Computed values

We ran MS-B86bl on Sr2CaCu (P4mm) and found that its average volume per atom is 38.8 Å^3/atom.
We ran r2SCANh on FrInTe2 (P6_3/mmc) and found that its average volume per atom is 38.4 Å^3/atom.
When Mg3CdSe4 (R-3m) is calculated with BEEF-vdW, the average volume per atom is 21.9 Å^3/atom.
We ran PET-OMat-S+D3(BJ) (machine-learned potential) on CsSiS3 (P-1) and found that its average volume per atom is 27.5 Å^3/atom.
We ran rev-vdW-DF2 on BaYSe2F (P4/mmm) (-2% biaxial strain in the (001) plane) and found that its average volume per atom is 26.4 Å^3/atom.
We ran hybrid DFT (HSE06) on MnPtNi2N (P4/mmm) (remark: doubtful) and found that its average volume per atom is 11.6 Å^3/atom.
We ran hybrid DFT (HSE06) on Cs2HgTe (Fm-3m) and found that its average volume per atom is 46.7 Å^3/atom.
When SrMgZrPt2 (I-4m2) is calculated with MACE-MPA-0 (machine-learned potential), the average volume per atom is 23.5 Å^3/atom.
When TiCrSn2O8 (Immm) is calculated with hybrid DFT (HSE06), the average volume per atom is 10.9 Å^3/atom.
We ran DFT (PBEsol) on B3N2As (I-4m2) (at 5 GPa) and found that its average volume per atom is 8.0 Å^3/atom.
We ran TM on Au2MgSiO4 (C2/m) and found that its average volume per atom is 11.3 Å^3/atom.
When Rb2Na2HfTe4 (C222) is calculated with PET-OMat-S (machine-learned potential), the average volume per atom is 44.0 Å^3/atom.
When SrCa4CdSe6 (C2/m) (-2.4% biaxial strain in the (010) plane) is calculated with r2SCAN+SOC, the average volume per atom is 25.6 Å^3/atom.
We ran DFT (PBEsol) on BaMg2Ag3 (P6/mmm) and found that its average volume per atom is 23.1 Å^3/atom.
In experiments on unstrained Ti (P63/mmc), the volume is 17.66 Å³/atom (diffraction). When alpha-Ti (-1% uniaxial strain along [11-20]) is calculated with TM, the average volume per atom is 17.1 Å^3/atom.
When Cu2PbSe2Te (Imm2) is calculated with DFT (PBEsol), the average volume per atom is 25.3 Å^3/atom.